First-principles data

NdSiBO5 (space group P31) by r2SCAN+rVV10 -> density 4.94 g/cm³, signed distance to the hull of all other phases (positive above) -23 meV/atom
orthorhombic Fe₅Sn (space group Cmmm) by r2SCAN+rVV10, from the optical spectrum -> plasma frequency of the conduction electrons 5.41 eV
YAu (space group Cmcm) by r2SCAN -> resistivity ρ at 300 K 29.7 μΩ-cm
α-silver gallium oxide, (011̄2)-oriented surface by r2SCAN -> E_vac − E_VBM 5.49 eV
rhombohedral Ba₂YBiO₆ (space group R3̄) by r2SCAN -> calculated VBM–CBM gap 2.75 eV
type-I clathrate Ba₄Si₂₃ by r2SCAN -> total magnetic moment per atom 0.00 Bohr magnetons per atom
stannite Cu₂CdSiTe₄ by DD-r2SCANH with spin-orbit coupling -> energy by which the lowest direct gap exceeds the band gap with the DD-r2SCANH functional 0.00 eV
tetragonal Rb₅AgI₄ (space group I4/mmm) by AMSET (r2SCAN's bands fitted to HSE06's, with spin-orbit coupling) -> hole mobility at p = 10¹⁹ cm⁻³ and 300 K (AMSET) 2 cm²/Vs
trigonal GaThSbO₆ (space group P312) by r2SCAN -> lattice thermal conductivity along the most conductive direction at room temperature (BTE, r2SCAN) 10.05 W m-1 K-1
monoclinic K₅BiO₅ (space group C2) by r2SCAN -> formation energy -1.38 eV/atom
KCOF3 (space group P21/c), (102) surface by r2SCAN+rVV10 -> surface formation energy 0.24 J m⁻²
CdIn4As4Se (space group R3m) by HSE06 -> lattice thermal conductivity along the most conductive direction at room temperature from the Boltzmann transport equation with HSE06 11.68 W m-1 K-1
Al2Si2O7 (space group C2/c) by r2SCAN+U -> density 3.19 g/cm³, signed distance to the hull of all other phases (positive above) 8 meV/atom [expt.: Al2Si2O7 (metakaolinite): density = 2.6 g/cm³ (298 K)]
orthorhombic Sc₃P₂S (space group Immm) by r2SCAN -> incompressibility 104 GPa
Bi(N3)3 (space group P-1) by r2SCAN -> formation energy 0.59 eV/atom
trigonal Bi₄GeSe₇ (space group P3̄m1) by r2SCANh -> calculated VBM–CBM gap 1.23 eV
rhombohedral Ca₂MnIr₃ (space group R3̄m) by r2SCAN -> V/N 17.8 Å³/atom
monoclinic In₂Te₂Se (space group Cc), temperature: 300 by Boltzmann equation in PBEsol -> average lattice thermal conductivity at room temperature from the Boltzmann transport equation (PBEsol) 1.19 W m-1 K-1, smallest eigenvalue of κ_lat (PBEsol, phonon BTE, T = 300 K) 0.85 W m-1 K-1, ratio of κ_ph in the most conductive direction to that in the least conductive (300 K, Boltzmann equation, PBEsol) 1.77, mean frequency-normalised phonon broadening at room temperature from Boltzmann transport with the PBEsol functional 2.51 %, relative contribution of phonon coherences to the lattice thermal conductivity at room temperature (BTE, PBEsol) 6.53 %
monoclinic ZnSnNb₂O₈ (space group C2/c) by a fit to the RPA's screening (on r2SCAN's bands) -> range-separation parameter of the model dielectric function 1.43 Å⁻¹
NaCdSn (space group Imm2) by r2SCAN -> formation energy -0.22 eV/atom
monoclinic Cd₂FeSbO₆ (space group P2₁/c) by r2SCAN -> density 7.22 g/cm³, signed distance to the hull of all other phases (positive above) 18 meV/atom, cohesion energy 4.15 eV/atom
RhAuBi4 (space group P21/c) by r2SCAN+rVV10 -> width of the hyperbolic energy window 0.00 eV, C* value in CIELAB colour space 2, CIE 1976 lightness (L*) 85, a* 0.00, CIE b* 2, smallest principal value of ħω_p 2.98 eV
Ba3Pd2Au3 (space group Cmcm) by r2SCAN -> V/N 29.0 Å³/atom
PdAl (space group P213) by r2SCAN -> modulus of rigidity 74 GPa, E-modulus 193 GPa
La3Ti2N6 (space group I4/mmm) by isotropic Eliashberg theory in r2SCAN -> T_c (isotropic Migdal–Eliashberg) 0.0 K
Sr2SiS4 (space group P21) by r2SCAN+rVV10 -> formation energy -1.84 eV/atom
orthorhombic Ba₂SmInSe₅ (space group Cmc2₁) by r2SCAN+rVV10 -> V/N 30.1 Å³/atom [expt.: volume = 29.67 Å³/atom (153 K, diffraction)]
Tl3NbO4 (space group Imm2) by r2SCANh -> V/N 21.4 Å³/atom
AgCdAlTe3 (space group Cm) by r2SCAN+rVV10 -> lattice thermal conductivity along the most conductive direction at room temperature (BTE, r2SCAN) 2.04 W m-1 K-1
trigonal Sc₄In₂O₉ (space group P3̄c1) by HSE06 -> calculated lowest direct bandgap 5.43 eV, calculated E_g^SOC 5.42 eV
tetragonal spinel zinc manganite by HSE06 -> double refraction at 193 nm calculated from HSE06 hybrid-functional bands 0.330, HSE06 refractive index at 193 nm 2.45
monoclinic SrMg₂Ga₂N₄ (space group Cm) by r2SCAN -> V/N 12.8 Å³/atom